Formula, Symmetry, Functional, Result, experiment
hcp scandium, P63/mmc, PW91, calculated band gap Eg 0.0 eV, "band gap 0 eV (a metal, no gap)"
ScGaN2, P3m1, PBEsol, calculated min. direct gap 2.273 eV, -